Calculated properties

Within PBEsol, Ni2PtCoFe2 in P4mm (under biaxial strain of -2.4% in the (110) plane, other dimensions fixed) is found to have a magnetic moment of 1.40 μ_B/atom.
SiC in Pnnm (pressurized to 6 GPa) was studied in r2SCAN50, where its calculated band-gap energy equals 3.53 eV. Measurements on SiC (hexagonal, P63mc) at ambient pressure find a band gap of 3.0 eV (300 K).
Within HSE06, SnPbO3 in R-3 (pressurized to 9 GPa) is found to have a calculated band-gap energy of 3.47 eV. When SnPbO3 (Fd-3m) at ambient pressure is measured, the band gap is 2.8 eV (powder, UV-vis diffuse reflectance).
Within HSE06, Al2PtIr in Cmme is found to have a compression modulus of 216 GPa.
Ra2Rb2SO2 in C2/m was studied in PBEsol, where its shear sound speed (polycrystalline) equals 1.500 km/s and its Θ_D (elastic) equals 158.0 K.
TiZrAg in I4mm was studied in LDA, where its volume equals 18.0 Å3/atom.
InCdVBr6 in P312 was studied in LDA, where its ΔH_f equals -1.10 eV/atom.
Within r2SCAN, MgRbAsBr3Cl3 in P1 is found to have a conduction-band effective mass of 1.36 m_0.
Within r2SCAN+rVV10, HfTi2Ru3Fe3Ge3 in Imm2 is found to have a ΔH_f of -0.48 eV/atom.
Within HSE06, TaZrScO6 in P4_2nm ((001)-plane biaxial strain: -2.4%) (remark: doubtful: two programs disagree under PBEsol) is found to have an E(ε) − E(0) of 16.61 meV/atom.
Within GFN1-xTB (tight binding), Ge3Si5 in R3m (+1.6% [0001] uniaxial strain, lateral dimensions fixed) is found to have a calculated smallest direct gap of 0.497 eV.
Within PBEsol, CoAg3C6As6 in P-31m (remark: doubtful: two programs disagree under PBEsol) is found to have a stiffness matrix element C11 of -102.5 GPa and a stiffness matrix element C12 of 136.5 GPa.
Within HSE06, Fr2TlScCl6 in Fm-3m is found to have a volume of 35.1 Å3/atom.
YZrAl4 in F-43m was studied in r2SCAN, where its electronic DOS in a window of about ±0.2 eV centered on the Fermi energy equals 0.333 states/eV per atom, its Hill shear modulus equals 86.19 GPa, its Young's modulus (Voigt–Reuss–Hill average) equals 201.8 GPa, its stiffness matrix element C11 equals 229.3 GPa, its stiffness matrix element C12 equals 38.59 GPa and its stiffness matrix element C44 equals 80.58 GPa.
GaInS2 in R3m ((0001)-plane biaxial strain: -2%) was studied in r2SCAN+D4, where its calculated smallest direct gap equals 1.964 eV.
B2 FeCo in Pm-3m was studied in LDA, where its electronic DOS in a window of about ±0.2 eV centered on the Fermi energy equals 0.931 states/eV per atom, its Fermi velocity averaged over the Fermi surface equals 3.220 10⁵ m/s, its spin polarisation in the vicinity of the Fermi level equals -66.12 % and its maximum local spin moment equals 2.578 μ_B. In the lab, it shows an ordered moment of 3.05 μB (ordered CsCl type, for Fe, approximate).